DFT results

monoclinic HfO2 (space group P21/c) by r2SCAN meta-GGA -> calculated direct band gap 4.570 eV [expt.: smallest direct gap = 5.61 eV (monoclinic, powder, 300 K, diffuse reflectance)]
Mg4 Pb1 Se5 (space group I4/mmm, no. 139), at 3 GPa by optB88-vdW -> calculated direct band gap 0.947 eV
Cu1 Sc1 Te2 (space group P3m1, no. 156) by GW (G0W0 from PBEsol) -> calculated direct band gap 1.542 eV
antifluorite Li2Te (space group Fm-3m), -3% uniaxial strain along [001] by GW (G0W0 from PBE) -> calculated direct band gap 4.664 eV
Mg2Sc2AlGaO8 (space group Pm) by HSE06 hybrid DFT -> calculated direct band gap 5.455 eV
SnO (tin(II) oxide), two-dimensional crystal, +2.25% uniaxial strain in its plane, at right angles to a shortest lattice vector by DFT-LDA -> calculated direct band gap 2.911 eV
zinc-blende ZnSe by GW (G0W0 from PBEsol) -> calculated direct band gap 2.045 eV [expt.: band gap = 2.67 eV (zincblende)]
bismoclite (bismuthyl chloride) by r2SCAN+D3(BJ) -> calculated direct band gap 3.369 eV [expt.: smallest direct gap = 3.5 eV (298 K, optical absorption)]
CdZnTe2 (space group P3m1) by GW (G0W0 from PBEsol) -> calculated direct band gap 1.279 eV
As1 Be1 Li1 (space group P4/nmm, no. 129), -2% uniaxial strain along [100] by GW (G0W0 from PBE) -> calculated direct band gap 1.852 eV
Cu1 S3 Se1 Te1 Y3 (space group P-6, no. 174) by DFT (PBEsol) -> calculated direct band gap 1.677 eV
SnGe3O8 (space group Cmmm), -1.5% uniaxial strain along [001] by PBE0@PBE -> calculated direct band gap 3.468 eV
Al4 S1 Se1 Te2 (space group P3m1, no. 156), +1% uniaxial strain along [1-100] by HSE06@PBE -> calculated direct band gap 2.057 eV
CaPbF4 (space group R-3m) by DFT (PBE) -> calculated direct band gap 4.965 eV
Bi1 S3 Sb1 (space group C2, no. 5) by HSE06@PBE -> calculated direct band gap 1.830 eV
Mo2 S1 Se3 (space group P3m1, no. 156) by GW (G0W0 from PBE) (remark: doubtful) -> calculated direct band gap 2.536 eV